DFT results

| Compound | Symmetry | Functional | Enthalpy of formation [eV/atom] | measured |
|---|---|---|---|---|
| HfTi₃O₈ | P4̄m2 | HSE06+D3 | -3.28 | - |
| Th3PaC4 | Fmm2 | r2SCAN | -0.45 | - |
| CrRhMoO₆ | P4₂nm | r2SCAN+U | -1.78 | - |
| AlTiSiO₅ | Pnma | r2SCAN+U | -3.20 | - |
| SrNi₃Sb₂As | P4₂/mmc | r2SCAN | -0.39 | - |
| Co₃CuAl₄Si₂ | P3̄m1 | r2SCAN | -0.41 | - |
| TlCuCd₂Sb₂Se₄S₂ | I4̄ | r2SCAN | -0.48 | - |
| In₂SnMoS₂ | R3̄m | r2SCAN+rVV10 | -0.46 | - |
| Ta₁₃Nb₂ | P4₂/mnm | PBEsol | 0.02 | - |
| w-BN | P6₃mc | r2SCAN+rVV10 | -1.37 | formation enthalpy -263.2 kJ/mol, or -1.364 eV/atom (powder, 298.15 K, fluorine bomb calorimetry) |
| ZrSe₂S | P2₁/m | r2SCAN+rVV10 | -1.33 | - |
| Ni5O4(SO4) | R-3m | r2SCAN+U | -1.25 | - |
| YOs₂Ge₂ | I4/mmm | r2SCAN | -0.43 | - |
| La₂Be₂SiO₇ | P4̄2₁m | HSE06 | -3.26 | - |
| KNbSe₂ | P6₃/mmc | r2SCAN+rVV10 | -1.20 | - |
| K₁₂TaO₆ | R3̄ | r2SCAN | -1.35 | - |